{"formula": "ordered TiSe₁.₅Te₀.₅", "sg": "P3m1, No. 156", "case": "(0001)-plane biaxial strain: +1%", "xc": "LAK", "remark": "doubtful: it includes the strain energy of another functional's geometry", "strain energy [meV per atom]": -11.98}
{"formula": "TaWTe4", "case": "sheet, +1% biaxial strain in its plane", "xc": "GGA-PBEsol", "theoretical bandgap [eV]": 0.00}
{"formula": "CaAl2Si2-type Cd₂BaAs₂", "xc": "vdW-DF", "second-order elastic constant C44 [GPa]": 21.76, "isotropic Poisson ratio (VRH)": 0.256, "polycrystalline longitudinal sound velocity [km/s]": 3.562, "speed of sound (shear waves, polycrystal) [km/s]": 2.041, "Debye temperature ΘD from the average sound velocity [K]": 217.1}
{"formula": "Sc₃B₅As₈", "sg": "Pm, No. 6", "xc": "LDA", "DOS within ~0.4 eV of EF [states/eV per atom]": 0.275}
{"formula": "Au₂Zr", "sg": "I4/mmm, No. 139", "xc": "GGA-PBEsol", "density [g/cm³]": 14.71, "average nearest-neighbor distance [Å]": 2.884, "cell length a [Å]": 3.542, "c [Å]": 8.728, "mean Zr-site bond distance (CN = 10) [Å]": 2.902, "experimental value": "a = 3.544, c = 8.732 Å (MoSi2 type)"}
{"formula": "ScBP2", "sg": "P-3m1", "xc": "PET-OMat-S (machine-learned potential)", "mean atomic volume [Å³ per atom]": 15.1}
{"formula": "ZnBaSe₂", "sg": "P3m1, No. 156", "case": "under 2 GPa pressure", "xc": "AM05", "mean atomic volume [Å³ per atom]": 31.3}
{"formula": "S (sulphur)", "sg": "P3₁21, No. 152", "xc": "GGA-PBE", "bulk modulus B0 [GPa]": 6, "experimental value": "S (orthorhombic, Fddd): bulk modulus 7.7 GPa"}
{"formula": "H₄MnO₂BrCl", "sg": "Cm, No. 8", "case": "uniaxially strained by +1.5% along [010]", "xc": "HSE", "largest atomic spin magnetic moment [Bohr magnetons]": 4.599}
{"formula": "Ni₃MgO₄", "sg": "R3̄m, No. 166", "xc": "PET-OMat-S (machine-learned potential)", "second-order elastic constant C44 [GPa]": 97.74, "isotropic Poisson ratio (VRH)": 0.269, "polycrystalline longitudinal sound velocity [km/s]": 7.097, "speed of sound (shear waves, polycrystal) [km/s]": 3.987, "Debye temperature ΘD from the average sound velocity [K]": 624.2}
{"formula": "MnCo3", "sg": "Pm-3m", "case": "on the lattice of MnZn3", "xc": "GGA-PBEsol", "average nearest-neighbor distance [Å]": 2.642, "mean Co-site bond distance (CN = 12) [Å]": 2.642}
{"formula": "ZrMo5N6", "sg": "C2/m", "xc": "GGA-PBE", "mean atomic volume [Å³ per atom]": 10.5}
{"formula": "KCuVN2", "sg": "P-4m2", "xc": "GGA-PBE", "net spin moment [Bohr magnetons per atom]": 0.18}
{"formula": "C11b niobium disilicide", "xc": "GGA-PBEsol", "DOS within ~0.2 eV of EF [states/eV per atom]": 0.312, "mean Fermi speed [10⁵ m/s]": 6.723}
{"formula": "TiSi₃O₈", "sg": "Cmmm, No. 65", "xc": "HSEsol", "theoretical bandgap [eV]": 3.50}
{"formula": "B4 zinc(II) oxide", "case": "(0001)-plane biaxial strain: +0.75%", "xc": "PBE+D3(BJ)", "mean atomic volume [Å³ per atom]": 12.2, "experimental value": "unstrained ZnO (P63mc): volume 11.80 Å³/atom (diffraction)"}